Calculations on PSi (R-3m) with GW (G0W0 from HSE06) yield a theoretical energy band gap of 1.21 eV. As measured, PSi (Cmc21) has a band gap of 1.71 eV.
Calculations on ordered In0.75Ga0.25As0.5Sb0.5 (Cm) with PBEsol yield a theoretical energy band gap of 0.00 eV.
With rVV10, we obtain for PtSe2Te2Zr (P3m1) (-0.75% uniaxial deformation along [11-20]) a D(E) averaged from about 0.2 eV below to about 0.2 eV above E_F of 0.236 states/eV per atom, a strain energy per atom of 0.386 meV per atom and an axial stress under uniaxial loading (tensile positive) of -0.624 GPa.
With PBEsol+DMFT, we obtain for LiNbRhTl (F-43m) a long-time d-shell moment in the paramagnet (maximum over sites) of 0.000 Bohr magnetons and a largest instantaneous d-shell moment m_inst of 1.772 Bohr magnetons.
With HSE06, we obtain for Pb3STe2 (P-3m1) a highest Γ-point phonon frequency of the simulation cell of 179.4 cm⁻¹.
With r2SCAN, we obtain for Ba2RhPd (R3m) (+2.25% uniaxial strain along [1-100]) an average volume per atom of 38.3 A^3/atom.
With PBEsol, we obtain for ordered PbS0.25Te0.75 (C2/m) (+0.75% uniaxial deformation along [010]) a strain energy per atom of 0.270 meV per atom and an axial stress under uniaxial loading (tensile positive) of 0.372 GPa.
With r2SCAN+rVV10, we obtain for Mg2SnZnO4 (Pmm2) an average volume per atom of 11.8 A^3/atom.
With DD-PBE0, we obtain for AlBrFI (R3m) a theoretical minimum direct energy gap of 2.560 eV.
With r2SCAN, we obtain for NaPt2Se3 (R-3m) a lowest optical phonon frequency at Γ (imaginary shown as negative) of 61.91 cm⁻¹, an in-plane (⊥ c) lattice thermal conductivity at 300 K of 3.364 W/(m·K) and a lattice thermal conductivity in the c direction at 300 K of 0.518 W/(m·K).
With HISS+SOC, we obtain for S3Sb2 (P2_1/c) ((010)-plane biaxial strain: +1.6%) a theoretical minimum direct energy gap of 2.655 eV. When unstrained S3Sb2 (Pnma) is measured, the smallest direct gap is 1.72 eV (single crystal, optical absorption).
With r2SCAN, we obtain for In2O6TiZn (R3) (uniaxially strained by -4.5% along [0001], zero transverse strain) a theoretical minimum direct energy gap of 3.174 eV.
With r2SCAN+D4, we obtain for Ga3AlNSb3 (Pm) an E_form of -0.10 eV atom⁻¹.
With PBEsol, we obtain for B2 FeSi ((111)-plane biaxial strain: +2%) (remark: doubtful) an average v_F of 1.556 10⁵ m/s.
With r2SCAN+D3(BJ), we obtain for Hf3Se4Te2 (C2/m) a cell parameter a of 14.72 Å, a cell parameter along the b axis of 3.831 Å, a lattice parameter c of 9.156 Å, a density of 7.439 g/cc, a mean nearest-neighbour distance of 2.713 Å and a conventional unit cell angle β of 106.9 degrees.
With r2SCAN+D3(BJ), we obtain for beta-Br2Sr an average volume per atom of 33.2 A^3/atom. Experimentally, Br2Sr (P4/n) has a volume of 32.22 Å³/atom (diffraction).
Calculations on ordered Sr2Sb0.5As0.5 (Cmcm) with LDA yield an average volume per atom of 32.6 A^3/atom.
Calculations on Ir3Pd3Ge2Si (P-6) with PET-OMAD-S (machine-learned potential) yield an average volume per atom of 14.5 A^3/atom.
Calculations on L21 AlCu2Ti ((001)-plane biaxial strain: +0.8%) with PET-OMat-S (machine-learned potential) yield an average volume per atom of 13.7 A^3/atom. Measurements on unstrained AlCu2Ti (Fm-3m) find a volume of 13.66 Å³/atom (diffraction).
With PET-MAD-S 1.6+D3(BJ) (machine-learned potential), we obtain for ordered In0.6Al0.4As0.2Sb0.8 (R3m) a lowest optical phonon frequency at Γ (imaginary shown as negative) of 26.46 cm⁻¹.
Calculations on AgHfS4Sc (Imma) (lattice fixed to that of ScAgTiS4) with r2SCAN yield a mean nearest-neighbour distance of 2.461 Å and an avg. NN distance at the Hf site (6 neighbors) of 2.518 Å.
Calculations on 4H-Ge (-0.8% uniaxial deformation along [11-20]) with SG4 yield an average volume per atom of 22.5 A^3/atom. Experiment gives unstrained Ge (Fd-3m) a volume of 22.63 Å³/atom (298 K, diffraction).
Calculations on Ge2Sc (Cmcm) ((001)-plane biaxial strain: +1%) with r2SCAN yield a theoretical energy band gap of 0.00 eV. When unstrained Ge2Sc (Cmcm) is measured, the band gap is 0 eV (a metal, no gap).
Calculations on S4Se4Sn3Zr (P3m1) with r2SCAN+D3(BJ) yield an average volume per atom of 24.8 A^3/atom.